According to PET-MAD-S 1.6 (machine-learned potential), Cu₆SnTeSe₄S₄ (space group #44) has an average volume per atom of 21 A^3/atom.

According to SevenNet-l3i5 (machine-learned potential), ordered Pb₂CdSe₁.₅Te₁.₅ (space group #8) has an average volume per atom of 30 A^3/atom.

According to MACE-MPA-0 (machine-learned potential), ordered Cd₀.₂₅Zn₀.₇₅Te₀.₅Se₀.₅ (space group #38) has an average volume per atom of 28 A^3/atom.

According to MS2, Ga₂Al₂N₃Sb (space group #156) (at 5 gigapascals) has an average volume per atom of 14 A^3/atom.

According to r2SCAN, CdPb₃S₃Se (space group #160) has an average volume per atom of 26 A^3/atom.

According to HSE06, TaNi₅Al₄ (space group #123) has an average volume per atom of 12 A^3/atom.

According to HSE06, Cu₂HgGeTe₂SSe (space group #8) (uniaxial strain ∥ [001]: -2.4%) has an average volume per atom of 25 A^3/atom.

According to PBEsol, Y₂CuZnAs₂O₂ (space group #115) (biaxially strained by +0.8% in the (110) plane) has an average volume per atom of 16 A^3/atom.

According to PBEsol, Cd4Bi2O (space group I4/mmm) has an average volume per atom of 23 A^3/atom.

According to r2SCAN+rVV10, T′-La₂PdO₄ (space group #139) has an average volume per atom of 15 A^3/atom. As measured, it has a volume of 14.82 Å³/atom (diffraction).

According to PET-MAD-S 1.6 (machine-learned potential), PoAlGaO₄ (space group #119) has an average volume per atom of 19 A^3/atom.

At the r2SCAN+D4 level, Na₃H₂F (space group #139) shows an average volume per atom of 13 A^3/atom.